formula; symmetry; system; theory; remark; result; experiment
CoY; Pm-3m; ISPIN = 1; r2SCAN; -; calculated bandgap energy 0.0 eV; -
Mn3Tl2Se4; C222; -; HSE06; -; calculated bandgap energy 2.1 eV; -
Mn6SiBC2; Pmma; -; r2SCAN; -; V/N 10 Å³ per atom; -
Fe2La7Sr2N9; I4/mmm; -; r2SCAN; -; V/N 18 Å³ per atom; -
Lu2EuO4; Pnma; -; r2SCAN; the magnetic order is undecided; total magnetic moment per atom 0.0 μB/atom; saturation moment per atom = 1 μB (powder, in a saturating field, 1.8 K, SQUID magnetization to 5 T)
OsBi4I2; I4/m; -; r2SCAN+rVV10; -; total magnetic moment per atom 0.0 μB/atom; -
ordered K1.5Na0.5S; Ibam; -; HSEsol; -; "calculated Eg (direct) 2.98 eV; density 1.73 g/cm³"; -
PrRbSe2; R-3m; -; r2SCAN+rVV10; -; enthalpy of formation -2.0 eV/atom; -
Co4NaS5; P-6m2; -; r2SCAN; -; "max. atomic moment 2.05 Bohr magnetons; volume magnetization μ0M 0.00 T; abs((N_↑ − N_↓)/(N_↑ + N_↓)) at EF 0.0 %"; -
CuCaGe; P6_3/mmc; ISPIN = 1; r2SCAN; -; V/N 21 Å³ per atom; CuCaGe (Pna21): volume = 19.46 Å³/atom (diffraction)
Mn3SrBaAs4; Amm2; -; r2SCAN; -; "max. atomic moment 3.93 Bohr magnetons; volume magnetization μ0M 0.00 T; E(lowest non-FM order) − E(FM) -453 meV per magnetic atom"; -
arsenic trisulfide (As2S3); C2; -; r2SCAN+rVV10; -; "density 3.40 g/cm³; energy relative to competing phases 9 meV per atom; crystal binding energy relative to isolated atoms 3.23 eV/atom"; "As2S3 (orpiment, P21/c): density = 3.49 g/cm³ (specific gravity); As2S3 (phase not stated): cohesive energy = 3.32 eV per atom (heats of formation)"